Within optB86b-vdW, orthorhombic CsGaCl4 (Pmn21) is found to have a volume of 33.3 Å³/atom. In the lab, CsGaCl4 (Pnma) shows a volume of 32.73 Å³/atom (diffraction).
tetragonal Hf2MnFe (P4/mmm) was studied in r2SCAN meta-GGA, where its volume equals 16.3 Å³/atom.
FeIn2O4(OH) (R3m) was studied in r2SCAN+rVV10, where its volume equals 11.3 Å³/atom.
trigonal LiSb(BO3)2 (P-31c) was studied in r2SCAN meta-GGA, where its volume equals 9.8 Å³/atom.
Within r2SCAN+U+rVV10, monoclinic Co2TiCl7 (P2/c) is found to have a volume of 25.7 Å³/atom.
hexagonal Y3Pd2PtAl3 (P-62m) (ISPIN = 1) was studied in r2SCAN meta-GGA, where its volume equals 19.8 Å³/atom.
Within r2SCAN meta-GGA, tetragonal RbZr2HTe2 (P4/mmm) is found to have a volume of 26.8 Å³/atom.
Within GGA-PBE, trigonal CdIBr (P3m1) is found to have a volume of 38.2 Å³/atom.